## TaTe₄ [P4/mcc, no. 124]
PET-OMAD-S (machine-learned potential) results
volume: 28.8 Å³/atom
expt.: TaTe4 (P4cc): volume = 28.89 Å³/atom (diffraction)

## Na₂MnCoAs₂ [P4̄m2, no. 115], -0.8% biaxial strain parallel to (110)
MACE-MPA-0 (machine-learned potential) results
volume: 18.4 Å³/atom

## NiFe [R-3m], +2% uniaxial strain along [11-20]
MACE-MPA-0 (machine-learned potential) results
volume: 11.5 Å³/atom
expt.: unstrained NiFe (P4/mmm): volume = 11.49 Å³/atom (diffraction)

## Ti₂CuZnSi₄ [P4̄m2, no. 115], +1.2% biaxial strain parallel to (110)
PET-OMAD-S (machine-learned potential) results
volume: 13.8 Å³/atom

## GeSi₅C₆ [P3m1, no. 156]
PET-MAD-S 1.6 (machine-learned potential) results
volume: 10.6 Å³/atom

## Ti₂Pt₃Se₁₀ [P3̄m1, no. 164], -0.5% biaxial strain parallel to (112̄0)
PBE+D3(BJ) results
volume: 20.4 Å³/atom

## Al₄P₂AsSb [Pmm2, no. 25], -2% axial strain in the [010] direction
r²SCAN results
volume: 22.8 Å³/atom

## BaZrGe₂ [Pmn2₁, no. 31], -2% axial strain in the [010] direction
GGA-PBEsol results
volume: 24.0 Å³/atom

## Co₄PtSi₁₀ [C2/m, no. 12]
GFN1-xTB (tight binding) results
volume: 14.4 Å³/atom

## Pb₃ZrF₁₀ [Pmmm, no. 47]
PET-MAD-S 1.6 (machine-learned potential) results
volume: 14.0 Å³/atom
expt.: Pb3ZrF10 (Cmcm): volume = 14.49 Å³/atom (diffraction)

## WMoO₆ [C2/m, no. 12]
GGA-PBE results
volume: 13.8 Å³/atom

## MgBe2P2 [P-3m1]
CHGNet 0.3.0 (machine-learned potential) results
volume: 14.4 Å³/atom

## YSc₃AlInN₆ [Pmm2, no. 25], +0.8% axial strain in the [100] direction
GGA-PBEsol results
volume: 11.7 Å³/atom

## Mg₃Zn₂O₅ [C2/m, no. 12], -0.8% biaxial strain parallel to (001)
rigid-ion Morse (force field) results
volume: 9.2 Å³/atom

## Mg2Zn5O7 [R3m]
GGA-PBEsol results
volume: 11.8 Å³/atom

## Ba2ZrSnO6 [P4/mmm]
DFT-LDA results
volume: 13.9 Å³/atom

## Cd₈Se₃Te₅ [Pm, no. 6], -2.4% axial strain in the [010] direction
GGA-PBE results
volume: 33.7 Å³/atom

## Ga₄SbAs₃ [P4̄3m, no. 215], -3% axial strain in the [110] direction
GGA-PBEsol results
volume: 23.7 Å³/atom

## Si₅C₄Ge [R3m, no. 160], at a pressure of 8 GPa
GFN1-xTB (tight binding) results
volume: 12.8 Å³/atom

## Mo₂CoS₄ [C2/m, no. 12], -1% biaxial strain parallel to (010)
GGA-PBE results
volume: 15.0 Å³/atom
expt.: unstrained Mo2CoS4 (C2/m): volume = 15.82 Å³/atom (diffraction)

## Sc3InAl2N6 [C2]
PET-MAD-S 1.6 (machine-learned potential) results
volume: 10.5 Å³/atom

## Y₂Ni₃PCl [R3m, no. 160]
GGA-PBEsol results
volume: 16.7 Å³/atom

## Li₂TaOsSe₆ [R3, no. 146]
GGA-PBEsol results
volume: 19.7 Å³/atom

## NbTiSi₂ [Cmmm, no. 65]
vdW-DF-cx results
volume: 15.2 Å³/atom

## InGa₃Al₂Sb₆ [Cm, no. 8]
PET-MAD-S 1.6 (machine-learned potential) results
volume: 30.1 Å³/atom

## Lu2CuGa8 [P4/mmm]
GGA-PBE results
volume: 18.3 Å³/atom

## HfTiSi4 [Amm2], +0.75% uniaxial strain along [100]
PET-OMAD-S (machine-learned potential) results
volume: 15.0 Å³/atom

## PtPdNi₂ [C2/m, no. 12], -2% axial strain in the [100] direction
GGA-PBEsol results
volume: 12.7 Å³/atom

## In4AsSb3 [Cm], at 0.5 GPa
GGA-PBEsol results
volume: 32.6 Å³/atom

## HfTe2 [P-3m1]
PBE+D3(BJ) results
volume: 28.6 Å³/atom

## TiSiC₂ [R3m, no. 160]
r²SCAN results
volume: 11.7 Å³/atom

## Sc₃V₃N₈ [P6̄, no. 174]
r²SCAN results
volume: 14.4 Å³/atom